Calculated properties

Calculations on a (11-20) slab of trigonal Si3GeSn2 [No. 156] (H-passivated thin film, t = 6.3 Å) with HSE06 hybrid DFT yield an ionization energy of 5.21 eV.
Calculations on a two-dimensional crystal of monoclinic SnPtS2Se2 [No. 6] (1L) with HSE06@PBE (remark: doubtful) yield an ionization energy of 6.37 eV.
With DFT-LDA, we obtain for a (0 1 0) slab of monoclinic ordered AlAs0.25Sb0.75 [No. 8] (t_film = 4.3 Å) an ionization energy of 5.42 eV.
With DFT-LDA, we obtain for a sheet of Janus PtSSe [P3m1] (3 layers) (remark: doubtful) an ionization energy of 5.68 eV.
Calculations on a (0 1 0) slab of orthorhombic ordered Sc0.8In0.2N [No. 71] (t_film = 6.8 Å) with DFT-LDA yield an ionization energy of 4.21 eV.
With DFT (PBE), we obtain for a (10-10) slab of trigonal PbSi5C6 [No. 157] (t_film = 14.4 Å) an ionization energy of 5.88 eV.
With LAK, we obtain for a two-dimensional crystal of monoclinic ordered SnS0.5Se1.5 [No. 11] (1L) an ionization energy of 6.40 eV.
With DFT-LDA, we obtain for a two-dimensional crystal of rhombohedral molybdenum disulfide (4-layer-thick film) (remark: doubtful) an ionization energy of 5.26 eV. Experimentally, MoS2 (2H monolayer, P63/mmc) has an ionisation energy of 6.02 eV (monolayer, UPS).